Experimentally, MoSe2 (monolayer, P63/mmc) has a highest zone-centre phonon of 355.1 cm⁻¹ (monolayer, 4 K, near-resonant Raman). According to HSE06+D3, 3R-molybdenum diselenide (+1.5% uniaxial strain along [1-100], other dimensions held) (remark: without LO-TO splitting) has a highest phonon wavenumber at q = 0 (without LO–TO splitting) of 368 1/cm.
Experimentally, unstrained BeS (F-43m) has a band gap of 5.5 eV. According to HSE06, beryllium sulfide (P4_2/mnm) (+1.5% biaxial strain in the (001) plane) has a calculated energy gap of 4.39 eV.